Calculated properties

Q: What does r²SCANh give for PbAgAsS4 [I-4]?
A: The calculated VBM–CBM gap is 2.40 eV.

Task: estimate the HSE06 result for PPd3Pt [C2/m, no. 12] (+2% biaxial strain in (001), no Poisson relaxation).
Answer: calculated VBM–CBM gap 0.00 eV

Task: estimate the LAK result for NiO6Y2Zn [R-3, no. 148] (same cell size and shape as Y2PdZnO6).
Answer: calculated VBM–CBM gap 1.69 eV

Q: What does HSE06 give for In3Sn4 [C2/m]?
A: The calculated VBM–CBM gap is 0.00 eV.

Q: What does HSE06 give for LaMg2O6Ta [R-3, no. 148] (10 GPa)?
A: The calculated VBM–CBM gap is 6.00 eV.

Q: What does rMS-RPBEl give for TiVS2Se2 [P-3m1]?
A: The calculated VBM–CBM gap is 0.00 eV.

Q: What does HISS give for Mo5Nb2W5 [P2/c, no. 13] (+1% biaxial strain in (001), no Poisson relaxation)?
A: The calculated VBM–CBM gap is 0.00 eV.

Task: estimate the HSEsol result for AgAlSe2 [P-4m2] (-3% biaxial strain in the (001) plane).
Answer: calculated VBM–CBM gap 1.79 eV
In experiments on unstrained AgAlSe2 (I-42d), the band gap is 2.55 eV.

Q: What does GW (G0W0 from PBEsol) give for GaPt [Pm-3m, no. 221]?
A: The calculated VBM–CBM gap is 0.00 eV.
Experimentally, GaPt (B20, P213) has a band gap of 0 eV (a metal, no gap).

Q: What does r²SCAN-L give for CoMoTi [Imm2, no. 44] (same cell size and shape as WMoCo)?
A: The calculated VBM–CBM gap is 0.00 eV.

Q: What does HSEsol give for Ge2IrLaMg [I-4m2, no. 119]?
A: The calculated VBM–CBM gap is 0.00 eV.

Task: estimate the PBEsol result for Na2SnBrI3 [I4mm] (at 6 GPa) (remark: doubtful: the k-mesh, or the interpolation on it, may be too coarse).
Answer: calculated VBM–CBM gap 0.68 eV

Q: What does r²SCAN give for Ge2Mg4PdPt [P-6m2, no. 187]?
A: The calculated VBM–CBM gap is 0.00 eV.

Task: estimate the SOGGA11 result for Cl2H8N4Zn [C2/m, no. 12] (remark: doubtful: it relaxed to a cell whose proportions differ from the given one's by over 8%).
Answer: calculated VBM–CBM gap 4.35 eV

Q: What does M06-2X give for Ag4Cd2SiGeSe4Te4 [C2]?
A: The calculated VBM–CBM gap is 3.79 eV.

Task: estimate the r²SCAN+D4 result for Ag7Zn3 [C2/m] (-1% biaxial strain in the (001) plane).
Answer: calculated VBM–CBM gap 0.00 eV

Q: What does r²SCAN50 give for hexagonal CrSi2?
A: The calculated VBM–CBM gap is 4.05 eV.
Experimentally, CrSi2 (P6222) has a band gap of 0.35 eV (C40, thermal gap, resistivity and Hall effect).

Q: What does mBJ give for Ag2AsK2PRb2 [P1, no. 1]?
A: The calculated VBM–CBM gap is 2.01 eV.

Task: estimate the HSE06@PBE result for Ge2SeSnTe2 [Cm, no. 8].
Answer: calculated VBM–CBM gap 0.62 eV

Q: What does HSE12s give for Ba4I2PbSe [P2/m, no. 10] ((001) biaxial strain, ε = -3%)?
A: The calculated VBM–CBM gap is 0.00 eV.

Task: estimate the HSEsol result for BeLi2MgN2 [R3m, no. 160].
Answer: calculated VBM–CBM gap 3.50 eV

Task: estimate the r²SCAN result for B4NPSb2 [R3m, no. 160].
Answer: calculated VBM–CBM gap 0.00 eV

Q: What does HSEsol give for Fe3Rh [Pmmn, no. 59] (remark: doubtful: it relaxed to a cell whose proportions differ from the given one's by over 8%)?
A: The calculated VBM–CBM gap is 0.00 eV.

Q: What does HSE06 give for Ag2Au3CuIn4Sn2 [C2, no. 5]?
A: The calculated VBM–CBM gap is 0.00 eV.